Simulation summary

r²SCAN+D3(BJ) predicts that tetragonal BiOBr (P4/nmm, #129) (under uniaxial strain of +1.5% in the [100] direction) has a volume per atom of 21.0 A^3/atom. When unstrained BiOBr (P4/nmm) is measured, the volume is 20.64 Å³/atom (diffraction).